Formula & Space group & System & Method & Result & experiment \\
\hline
FeOsF6 & P-1 & - & r2SCAN+rVV10 & net magnetization 0.0 Bohr magnetons per atom & - \\
orthorhombic Ho$_{4}$OsZn$_{3}$ & #65 & - & DFT-r2SCAN & V/N 21 Å^3/atom & - \\
RuK2F6 & P-3m1, trigonal & - & r2SCAN+rVV10 & V/N 14 Å^3/atom & - \\
tetragonal PbO & #129 & - & DFT-PBE & theoretical E$_{g}$ (direct) 1.91 eV & smallest direct gap 2.84 eV (300 K, optical absorption) \\
monoclinic WF$_{3}$ & #12 & - & r2SCAN+U+rVV10 & net magnetization 0.0 Bohr magnetons per atom & - \\
BaSrRe2O6 & P4/mmm & - & DFT-r2SCAN & ΔE$_{f}$ -2.3 eV/atom & - \\
monoclinic CaIrO$_{4}$ & #14 & - & DFT-r2SCAN & ΔE$_{f}$ -1.6 eV/atom & - \\
Cu3TaTe4 & P-43m & - & DFT-r2SCAN & density 6.91 g cm⁻³; ΔE vs. competing phases -91 meV/atom; atomization energy per atom 3.92 eV/atom & - \\
ThNF & R-3m & - & optB86b-vdW & net magnetization 0.0 Bohr magnetons per atom & - \\
orthorhombic LiMg$_{2}$AlO$_{4}$ & #69 & - & DFT-r2SCAN & density 3.53 g cm⁻³; ΔE vs. competing phases 29 meV/atom; atomization energy per atom 5.44 eV/atom & - \\
antifluorite Mg$_{2}$Ge & #225 & start: HSE06 & G0W0@HSE06 & lowest direct HSE06+G0W0 bandgap 1.96 eV; difference between the lowest direct and fundamental band gaps (E$_{dir}$ − E$_{g}$) from G₀W₀ on top of HSE06 1.14 eV & smallest direct gap 1.64 eV \\
orthorhombic PtAuF$_{6}$ & #63 & - & DFT-r2SCAN & largest local moment 0.52 μ_B; saturation magnetisation μ_0M_s 0.00 T; FM stabilisation energy against the most favourable competing order -28 meV per magnetic atom & - \\
monoclinic FeThI$_{5}$Br & #12 & - & r2SCAN+U & theoretical energy band gap 1.8 eV & - \\
K3Li2Be6F17 & R3 & - & DFT-r2SCAN & density 2.48 g cm⁻³; ΔE vs. competing phases 23 meV/atom; atomization energy per atom 4.93 eV/atom & - \\
triclinic LiBeH$_{3}$ & #2 & - & DFT-r2SCAN & V/N 8 Å^3/atom & LiBeH3 (Pnma): volume 6.30 Å³/atom (diffraction) \\
trigonal BaAl$_{2}$S$_{4}$ & #152 & - & DFT-r2SCAN & ΔE$_{f}$ -1.6 eV/atom & - \\
triclinic Li$_{5}$Fe$_{3}$Si$_{2}$O$_{10}$ & #2 & - & r2SCAN+U & largest local moment 3.93 μ_B; saturation magnetisation μ_0M_s 0.00 T; FM stabilisation energy against the most favourable competing order -80.2 meV per magnetic atom & - \\
orthorhombic BaCu$_{2}$O$_{3}$ & #65 & - & DFT-r2SCAN & density 5.79 g cm⁻³; ΔE vs. competing phases 6 meV/atom; atomization energy per atom 4.55 eV/atom & - \\
tetragonal Ta$_{2}$Os$_{5}$IrB & #129 & - & DFT-r2SCAN & shear elastic modulus 189 GPa; Young's modulus 482 GPa & - \\
tetragonal KOsO$_{2}$F$_{2}$ & #127 & - & r2SCAN+rVV10 & net magnetization 0.0 Bohr magnetons per atom & - \\
BaRh6Sb4 & P-6m2 & - & DFT-r2SCAN & V/N 19 Å^3/atom & - \\
orthorhombic BaSi2 & Pnma & - & DFT-r2SCAN & ΔE$_{f}$ -0.5 eV/atom & formation enthalpy -36.6 kcal/mol (298 K) \\
SrCaMn2O6 & P312 & - & r2SCAN+U & ΔE$_{f}$ -2.5 eV/atom & - \\
tetragonal MgHgSiS$_{4}$ & #82 & - & r2SCAN+rVV10 & V/N 22 Å^3/atom & - \\
monoclinic RbBiO$_{2}$ & #15 & - & DFT-r2SCAN & net magnetization 0.0 Bohr magnetons per atom & - \\
orthorhombic Cs$_{2}$CuVS$_{4}$ & #70 & - & DFT-PBE & net magnetization 0.0 Bohr magnetons per atom & - \\
MgMnO$_{3}$ ilmenite & - & - & DFT-r2SCAN & V/N 10 Å^3/atom & - \\
rhombohedral Li$_{2}$MgTh$_{2}$N$_{4}$ & #166 & - & HSE06+D3 & V/N 13 Å^3/atom & - \\
WI2Cl2 & Cmmm & - & DFT-r2SCAN & largest local moment 1.18 μ_B; saturation magnetisation μ_0M_s 0.15 T; spin polarization ratio at the Fermi energy (absolute value) 99 %; FM stabilisation energy against the most favourable competing order 17 meV per magnetic atom & - \\
monoclinic Tl$_{3}$CoF$_{6}$ & #12 & - & r2SCAN+U & theoretical energy band gap 1.9 eV & - \\
NaCoH4 & Cmcm & - & DFT-PBE & V/N 8 Å^3/atom & - \\
tetragonal Nb$_{9}$Rh & #123 & - & DFT-PBE & V/N 18 Å^3/atom & - \\